Computed values

Crystal	Space group	Case	experiment	Method	Remark	Result
orthorhombic FeSe2	-	+2% (010) biaxial strain, out-of-plane dimension fixed	-	PBE	-	strain-induced change in total energy 11.79 meV/atom; mean in-plane normal stress in the tension-positive convention 5.539 GPa
magnesium cadmium telluride (MgCd4Te5)	#44	under biaxial strain of +3.6% in the (010) plane	-	MACE-MPA-0 (machine-learned potential)	-	strain-induced change in total energy 16.81 meV/atom; mean in-plane normal stress in the tension-positive convention 2.053 GPa
magnesium cadmium zinc selenide (MgCd2Zn3Se6)	#157	-	-	HSE06@PBE	-	calculated lowest direct band-gap energy E_dir 2.183 eV
gallium indium oxide (GaIn3O6)	#146	-	-	PBEsol	-	conduction-band effective mass 0.16 m_e
ruthenium germanide (RuGe2)	#64	-	-	MACE-MPA-0 (machine-learned potential)	-	incompressibility 137 GPa
magnesium cadmium zinc oxide (MgCd2Zn3O6)	#156	-	-	PBE+D3(BJ)	doubtful: it includes the strain energy of another functional's geometry	E_f -1.39 eV/atom
indium gallium sulfide (In2GaS3)	#71	under biaxial strain of -0.75% in the (001) plane	-	PBEsol	-	DOS near EF (about ±0.2 eV) 0.329 states/eV per atom
rutile IrO2	-	+2% [001] uniaxial strain, lateral dimensions fixed	-	PBEsol	-	DOS near EF (about ±0.2 eV) 0.481 states/eV per atom; strain-induced change in total energy 8.565 meV/atom; uniaxial stress (+ tensile, − compressive) 12.86 GPa
Ga2Al4AsPSb4	#156	under biaxial strain of -2.4% in the (0001) plane	-	GLLB-SC	-	calculated band-gap energy 0.76 eV
alpha-TiO	-	-	-	PBEsol	doubtful	DOS near EF (about ±0.2 eV) 0.392 states/eV per atom
Pb4SSe2Te	#8	-	-	LDA	doubtful: it includes the strain energy of another functional's geometry	E_f -0.49 eV/atom
potassium copper vanadium nitride (KCuVN2)	#115	-1.5% (001) biaxial strain, out-of-plane dimension fixed	-	LDA	-	DOS near EF (about ±0.2 eV) 0.468 states/eV per atom
PbSnO3	Amm2	+0.75% biaxial strain in the (010) plane	unstrained PbSnO3 (Fd-3m): band gap = 2.8 eV (powder, UV-vis diffuse reflectance)	HSE06	-	calculated band-gap energy 2.21 eV
copper gallium telluride (CuGaTe2)	#160	constrained to the CuAlTe2 lattice	-	PBE	-	DOS near EF (about ±0.2 eV) 0.201 states/eV per atom; average Fermi velocity 3.551 10⁵ m/s
mercury zinc telluride (HgZnTe2)	#156	ordered, space group P3m1, 17% unlike pairs	-	PBE+D3	doubtful: it includes the strain energy of another functional's geometry	total energy with respect to the P3m1 configuration with 33% unlike-atom pairs -0.471 meV/atom
fluorite TiO2	-	-	TiO2 (P42/mnm): volume = 10.41 Å³/atom (diffraction)	PBE	-	mean atomic volume 9.4 A^3/atom
wurtzite MgTe	P63mc	+2% biaxial strain in the (11-20) plane, other dimensions held	-	PBEsol	-	lowest zone-center optical phonon frequency (negative if imaginary) 39.17 cm⁻¹; one-third of the trace of the high-frequency dielectric tensor 5.569
MgCNi3	#221	+1.6% [001] uniaxial strain, lateral dimensions fixed	-	PBE	-	mean nearest-neighbour distance 2.074 angstrom; shortest Ni–X distance (X in the first shell) 1.910 angstrom; distance from Ni to its farthest first-shell neighbor 1.940 angstrom
indium gold oxide (In3Au5O4)	#8	-	-	PBEsol	-	DOS near EF (about ±0.4 eV) 0.175 states/eV per atom
CdSiN2	#160	-	-	PBE+D3	-	calculated band-gap energy 0.00 eV
LaYAl2O6	I-42m	+0.8% biaxial strain in the (001) plane	-	HSE06@PBE	-	calculated band-gap energy 5.53 eV
Mn-Ir-Pd compound Mn6IrPd	#187	+1.6% [0001] uniaxial strain, lateral dimensions fixed	-	LDA (VWN)	-	DOS near EF (about ±0.2 eV) 0.797 states/eV per atom
Ga2AlP2As	P3m1	-	-	PBEsol	-	a-axis lattice constant 3.903 angstrom; c 9.569 angstrom; crystal density 3.989 g cm⁻³; mean nearest-neighbour distance 2.373 angstrom
Ge2Ga2Se5	P-3m1	-	-	LDA	-	mean atomic volume 21.0 A^3/atom
Pb4S3Se	#166	under biaxial strain of -1.5% in the (0001) plane	-	HSE06	-	calculated lowest direct band-gap energy E_dir 0.615 eV
HfTi4C2N3	#160	under biaxial strain of +0.5% in the (0001) plane	-	PET-OMat-S (machine-learned potential)	-	strain-induced change in total energy 0.819 meV/atom; mean in-plane normal stress in the tension-positive convention 2.534 GPa
La3Co2	R-3	on the lattice of La3Ir2	-	LDA	-	DOS near EF (about ±0.4 eV) 1.076 states/eV per atom
manganese sulfide (MnS)	#194	uniaxial strain ∥ [11-20]: -0.8%	-	SCAN	-	magnetization M 0.00 μB/atom
WMo3S8	Imm2	-3% uniaxial strain along [001]	-	GFN1-xTB (tight binding)	doubtful: it relaxed to a cell whose proportions differ from the given one's by over 8%	strain-induced change in total energy 7.989 meV/atom; uniaxial stress (+ tensile, − compressive) -4.976 GPa
Ta-Mo-Cu-Al compound TaMo2Cu2Al6	#8	under biaxial strain of -1.6% in the (001) plane	-	PBE	-	DOS near EF (about ±0.4 eV) 0.492 states/eV per atom; strain-induced change in total energy 5.192 meV/atom; mean in-plane normal stress in the tension-positive convention -3.335 GPa
NaLiI6O16	P-4	-1.6% biaxial strain in the (100) plane	-	PBE	doubtful: the cells may differ in a second way, such as a distortion that only some of them made, so their differences needn't come from the stated change	mean atomic volume 16.3 A^3/atom
Ni2GeSi	Pmc21	-	-	PBEsol	-	distance from Si to its farthest first-shell neighbor 2.750 angstrom